In the lab, InN (P63mc) shows a Vickers hardness of 11.2 GPa. At the MACE-MPA-0 (machine-learned potential) level, zinc blende indium mononitride shows a shear modulus (Hill average) of 46.88 GPa, a Young's modulus (Hill average) of 123.4 GPa, an energy relative to the wurtzite structure of 24.16 meV/atom, a Poisson's ratio (Hill average) of 0.316, a Vickers hardness (empirical estimate) of 7.079 GPa and a longitudinal speed of sound in a polycrystal of 5.138 km/s.
According to PET-OMat-S (machine-learned potential), Pb₂CGe (#186) has a shear modulus (Hill average) of 13.89 GPa, a Young's modulus (Hill average) of 37.85 GPa, an elastic constant C11 of 59.40 GPa, an elastic constant C12 of 36.20 GPa, an elastic constant C13 of 38.88 GPa and an elastic constant C33 of 69.02 GPa.
When Ni (Fm-3m) is measured, the shear modulus is 75.8 GPa (293 K), the Young's modulus is 207 GPa (bulk), the C11 is 250 GPa (single crystal, 298 K, demagnetised), the C12 is 150 GPa (rounded values), the C44 is 124.2 GPa (single crystal, 300 K) and the Poisson's ratio is 0.3 (annealed). At the MACE-MPA-0 (machine-learned potential) level, fcc nickel shows a shear modulus (Hill average) of 94.92 GPa, a Young's modulus (Hill average) of 248.4 GPa, an elastic constant C11 of 290.1 GPa, an elastic constant C12 of 179.1 GPa, an elastic constant C44 of 136.0 GPa and a Poisson's ratio (Hill average) of 0.308.
According to PET-OMat-S (machine-learned potential), In3GaSbAs3 (R3m) has a shear modulus (Hill average) of 25.91 GPa, a Young's modulus (Hill average) of 65.74 GPa, an elastic constant C11 of 87.77 GPa, an elastic constant C12 of 30.72 GPa, an elastic constant C13 of 23.97 GPa and an elastic constant C33 of 93.22 GPa.
At the MACE-MPA-0 (machine-learned potential) level, HgO (mercury monoxide) (#152) shows a shear modulus (Hill average) of 13.80 GPa, a Young's modulus (Hill average) of 35.53 GPa, an energy relative to the zinc blende structure of -108.4 meV/atom, a Poisson's ratio (Hill average) of 0.288, a longitudinal speed of sound in a polycrystal of 2.157 km/s and a transverse speed of sound in a polycrystal of 1.177 km/s.
According to MACE-MPA-0 (machine-learned potential), CaNbAsO6 (P312) has a shear modulus (Hill average) of 46.77 GPa, a Young's modulus (Hill average) of 121.8 GPa, an elastic constant C11 of 227.8 GPa, an elastic constant C12 of 110.6 GPa, an elastic constant C13 of 50.35 GPa and an elastic constant C33 of 119.7 GPa.
According to PET-OMat-S (machine-learned potential), GaAl₄Sb₅ (#8) has a shear modulus (Hill average) of 28.36 GPa and a Young's modulus (Hill average) of 71.22 GPa.
According to PET-OMAD-S (machine-learned potential), KLi₃H₈N₄ (#82) has a shear modulus (Hill average) of 6.44 GPa, a Young's modulus (Hill average) of 17.25 GPa, an elastic constant C11 of 34.49 GPa, an elastic constant C12 of 9.04 GPa, an elastic constant C13 of 7.04 GPa and an elastic constant C33 of 46.31 GPa.
At the Stillinger-Weber (force field) level, Cd₄ZnSe₂Te₃ (#44) shows a shear modulus (Hill average) of 23.19 GPa, a Young's modulus (Hill average) of 59.97 GPa, a Poisson's ratio (Hill average) of 0.293, a longitudinal speed of sound in a polycrystal of 3.696 km/s, a transverse speed of sound in a polycrystal of 2.000 km/s and an elastic Debye temperature of 213.3 K.
According to DFT (PBE), In₂GaAlP₄ (#156) (at the lattice parameters of In₂GaAlAs₄) has a shear modulus (Hill average) of 33.46 GPa, a Young's modulus (Hill average) of 77.26 GPa, an elastic constant C11 of 84.20 GPa, an elastic constant C12 of 17.31 GPa and an elastic constant C13 of 8.77 GPa.
According to DFT (PBE), InGaAlAs₃ (#156) (remark: doubtful) has a shear modulus (Hill average) of 31.28 GPa, a Young's modulus (Hill average) of 78.97 GPa, an elastic constant C11 of 100.1 GPa, an elastic constant C12 of 39.26 GPa, an elastic constant C13 of 26.33 GPa and an elastic constant C33 of 114.3 GPa.
At the PET-MAD-S 1.6 (machine-learned potential) level, Zn₂Sn₂P₃As (#5) shows a shear modulus (Hill average) of 37.08 GPa and a Young's modulus (Hill average) of 93.24 GPa.
According to PET-MAD-S 1.6 (machine-learned potential), Au₂CuSn₃ (#194) has a shear modulus (Hill average) of 24.07 GPa, a Young's modulus (Hill average) of 65.69 GPa, an elastic constant C11 of 107.9 GPa, an elastic constant C12 of 72.88 GPa, an elastic constant C13 of 54.14 GPa and an elastic constant C33 of 150.0 GPa.
At the DFT (PBEsol) level, Hg₃S₂Se (#119) (at the lattice parameters of Cd₃S₂Se) (remark: doubtful) shows a shear modulus (Hill average) of 12.62 GPa, a Young's modulus (Hill average) of 35.58 GPa, an elastic constant C11 of 89.65 GPa, an elastic constant C12 of 46.54 GPa, an elastic constant C13 of 60.71 GPa and an elastic constant C33 of 74.10 GPa.
At the MACE-MPA-0 (machine-learned potential) level, Sc₃Ta₃Al₂N₂ (#38) shows a shear modulus (Hill average) of 63.24 GPa, a Young's modulus (Hill average) of 159.8 GPa, a Poisson's ratio (Hill average) of 0.264, a longitudinal speed of sound in a polycrystal of 4.972 km/s, a transverse speed of sound in a polycrystal of 2.815 km/s and an elastic Debye temperature of 371.4 K.
According to MACE-MPA-0 (machine-learned potential), MnZnSSe (#8) has a shear modulus (Hill average) of 17.37 GPa, a Young's modulus (Hill average) of 46.71 GPa, a Poisson's ratio (Hill average) of 0.344, a longitudinal speed of sound in a polycrystal of 4.175 km/s, a transverse speed of sound in a polycrystal of 2.034 km/s and an elastic Debye temperature of 239.7 K.
At the PET-OMat-S (machine-learned potential) level, Ag5PdSn2 (Pmm2) shows a shear modulus (Hill average) of 18.29 GPa, a Young's modulus (Hill average) of 50.98 GPa, a Poisson's ratio (Hill average) of 0.394, a longitudinal speed of sound in a polycrystal of 3.275 km/s, a transverse speed of sound in a polycrystal of 1.371 km/s and an elastic Debye temperature of 173.5 K.
According to EAM (force field), W₃MoFe₈ (#156) has a shear modulus (Hill average) of 97.95 GPa, a Young's modulus (Hill average) of 258.8 GPa, an elastic constant C11 of 386.0 GPa, an elastic constant C12 of 172.5 GPa, an elastic constant C13 of 168.5 GPa and an elastic constant C33 of 378.4 GPa.
At the MACE-MPA-0 (machine-learned potential) level, Mg₂TiGeO₆ (#146) shows a shear modulus (Hill average) of 82.34 GPa, a Young's modulus (Hill average) of 210.4 GPa, an elastic constant C11 of 311.5 GPa, an elastic constant C12 of 128.8 GPa, an elastic constant C13 of 76.36 GPa and an elastic constant C33 of 252.3 GPa.
According to SevenNet-0 (machine-learned potential), Fe6GaSn (P4/mmm) has a shear modulus (Hill average) of 60.73 GPa, a Young's modulus (Hill average) of 161.0 GPa, an elastic constant C11 of 207.5 GPa, an elastic constant C12 of 125.4 GPa, an elastic constant C13 of 129.0 GPa and an elastic constant C33 of 200.5 GPa.
According to MACE-MPA-0 (machine-learned potential), TlNaH₂O₂ (#6) (remark: doubtful: it relaxed to a cell whose proportions differ from the given one's by over 8%) has a shear modulus (Hill average) of 4.32 GPa, a Young's modulus (Hill average) of 10.90 GPa, a Poisson's ratio (Hill average) of 0.262, a longitudinal speed of sound in a polycrystal of 1.788 km/s, a transverse speed of sound in a polycrystal of 1.016 km/s and an elastic Debye temperature of 130.1 K.
At the SevenNet-l3i5 (machine-learned potential) level, TaNb₂P₃ (#38) shows a shear modulus (Hill average) of 125.0 GPa and a Young's modulus (Hill average) of 307.9 GPa.
According to PET-OMat-S (machine-learned potential), OsTcO₆ (#123) has a shear modulus (Hill average) of 119.1 GPa, a Young's modulus (Hill average) of 302.0 GPa, an elastic constant C11 of 369.6 GPa, an elastic constant C12 of 227.2 GPa, an elastic constant C13 of 52.15 GPa and an elastic constant C33 of 548.7 GPa.
At the PET-OMat-S (machine-learned potential) level, BaCaMn₂O₆ (#123) (remark: not the ground state) shows a shear modulus (Hill average) of 67.68 GPa, a Young's modulus (Hill average) of 170.7 GPa, an elastic constant C11 of 237.7 GPa, an elastic constant C12 of 46.62 GPa, an elastic constant C13 of 71.14 GPa and an elastic constant C33 of 218.9 GPa.